Computed values

| compound | space group | method | remark | result | measured |
|---|---|---|---|---|---|
| Ta<sub>3</sub>W intermetallic | Immm, No. 71 | r2SCAN | - | energy of formation -0.06 eV per atom | - |
| tetragonal TiAl<sub>3</sub>(001) contact on cubic MgO(100) | - | r2SCAN+rVV10 with HSE06 band edges | this method failed a lab check: a barrier's change between two metals on one substrate | electron barrier 2.82 eV; hole barrier 3.87 eV | - |
| cubic ZrN(100) on a cubic Gd<sub>2</sub>Ti<sub>2</sub>O<sub>7</sub>(100) substrate | - | r2SCAN+rVV10 | - | shortest distance across 2.03 Å; interface dipole -2.78 eV | - |
| cubic MgCu<sub>2</sub>(110) contact on cubic BaSnO<sub>3</sub>(100), lattice match 3 | - | r2SCAN+rVV10 with HSE06 band edges | this method failed a lab check: a barrier's change between two metals on one substrate | electron barrier -0.462 eV; hole barrier 3.05 eV | - |
| Rh(001) in contact with δ-MoN-type MoN(10−10) | - | r2SCAN+rVV10 | - | work of separation 3.86 J/m²; work of adhesion (at most twice the metal's surface energy) 3.86 J/m²; contact angle 75.2 degrees; spacing 1.63 Å | - |
| tetragonal DyRu₂Si₂ | I4/mmm | r2SCAN | - | volume 16.5 Å³ per atom | volume 16.04 Å³/atom (diffraction) |
| ZrSeS/PdS<sub>2</sub> van der Waals heterostructure | - | r2SCAN+rVV10 with HSE06 band edges | this method failed a lab check: barrier for holes | hole barrier from the lower sheet into the upper -0.0332 eV | - |
| tetragonal Ba<sub>2</sub>SnO<sub>4</sub>(001) on a cubic GaAs(100) substrate | - | r2SCAN+rVV10 with HSE06 band edges | - | valence offset (film less substrate) -3.04 eV; conduction offset (film less substrate) 0.0773 eV | - |